zinc-blende ZnS / PET-OMat-S (machine-learned potential) (remark: without LO-TO splitting) / top zone-centre optical mode: 260 1/cm [expt.: highest zone-centre phonon 277 cm⁻¹ (Raman scattering at room temperature)]
MnCo3 in R-3m, -0.5% biaxial strain in the (0001) plane / MEAM (force field) / volume per atom: 11.1 A^3/atom
Fe₆TeSe₅ in R3, at a pressure of 2 GPa / RPBE / maximum local spin moment: 2.746 Bohr magnetons
Pt₅CoFe₄ in P4/mmm, uniaxial strain ε = -2.25% along [100] / DFT (PBEsol) (remark: doubtful) / strain-induced change in total energy: 9.032 meV atom⁻¹
VHfSe₄ in Cmmm / hybrid DFT (HSE06) / maximum local spin moment: 1.801 Bohr magnetons
GaInZn₂O₅ in P6₃/mmc / DFT (PBEsol) / lattice parameter a: 3.306 Å / c-axis length: 22.41 Å / D_calc: 6.190 g/cm^3 / average nearest-neighbor distance ⟨d_NN⟩: 1.976 Å / shortest Zn–neighbor distance in the first coordination shell: 1.959 Å / maximum first-shell Zn–neighbour separation r_max: 1.999 Å [expt.: a = 3.292, c = 22.52 Å ((1,2)-type)]
berlinite (aluminium orthophosphate), uniaxial strain ε = +3% along [11-20] / GLLB-SC (remark: doubtful) / hole eff. mass (directional harmonic avg.): 5.094 mₑ
tetragonal plumbous oxide, -0.5% isotropic strain within the (001) plane / r2SCAN+D3(BJ) / volume per atom: 19.8 A^3/atom [expt.: unstrained PbO (P4/nmm): volume 19.88 Å³/atom (300 K, diffraction)]
In2AlGaSb3As in Cm / DFT (PBEsol) / isotropic shear modulus μ (Hill approximation): 25.96 GPa / E_Hill: 66.38 GPa / Hill-averaged Poisson ratio: 0.279 / empirically predicted hardness H_V: 3.919 GPa / longitudinal sound speed in the polycrystalline material: 3.993 km s⁻¹ / transverse acoustic velocity v_T in polycrystalline form: 2.212 km s⁻¹
NbTaAg₂O₆ in Fm-3m / SevenNet-l3i5 (machine-learned potential) / lowest optical phonon frequency at Γ (imaginary shown as negative): -132.3 1/cm
SnGeBi₄Se₈, 2D form, in-plane strain: +2%, biaxial / PET-OMat-S+D3(BJ) (machine-learned potential) / strain-induced change in total energy: 3.699 meV atom⁻¹ / mean in-plane 2D stress (positive = tensile): 1.419 N/m
SnPbBa₂F₈ in P4mm / SevenNet-l3i5+D3(BJ) (machine-learned potential) / isotropic shear modulus μ (Hill approximation): 12.96 GPa / E_Hill: 33.13 GPa / elastic constant C11: 87.26 GPa / elastic constant C12: 1.60 GPa / elastic constant C13: 18.76 GPa / elastic constant C33: 19.60 GPa
half-Heusler NiMnSb / DFT (PBEsol) / D_calc: 7.930 g/cm^3 / average nearest-neighbor distance ⟨d_NN⟩: 2.520 Å / lattice parameter a: 5.820 Å / mean bond length between the Ni site and its 8 nearest neighbours: 2.520 Å [expt.: density 7530 kg/m³ (C1_b half-Heusler), a = 5.925 Å (C1b half-Heusler)]
SnInAg in P3m1 / DFT (PBE) / volume per atom: 24.1 A^3/atom
SnMg₂SiN₄ in C2 / DFT (PBE) / volume per atom: 12.5 A^3/atom
AlGa₅N₅P in P3m1 / HSE03 / calculated band-gap energy: 0.00 eV